Calculated properties

| Formula | Space group | System | lab value | Method | Volume [Å³/atom] |
|---|---|---|---|---|---|
| RuCoIr2Si8 | P2/m | - | - | r2SCAN meta-GGA | 14.5 |
| AlScLa2O6 | P4/mmm, #123 | under 6 GPa pressure | - | GGA-PBE | 11.9 |
| SrTiO3 | Imma | -1% uniaxial strain along [100] | unstrained SrTiO3 (Pm-3m): volume = 11.91 Å³/atom (diffraction) | RPBE | 12.4 |
| SrAuAs | P63/mmc | -3% biaxial strain in the (10-10) plane | - | r2SCAN meta-GGA | 23.8 |
| RuCo | R-3m | - | - | revPBE | 12.7 |
| TiTaC | Imma | +0.75% biaxial strain in the (001) plane | - | PET-OMAD-S (machine-learned potential) | 13.3 |
| Al3GaIn2N6 | P3m1, #156 | - | - | PW91 | 10.3 |
| HfZr3O8 | I-42m | +1.6% biaxial strain in the (110) plane | - | GGA-PBE | 11.7 |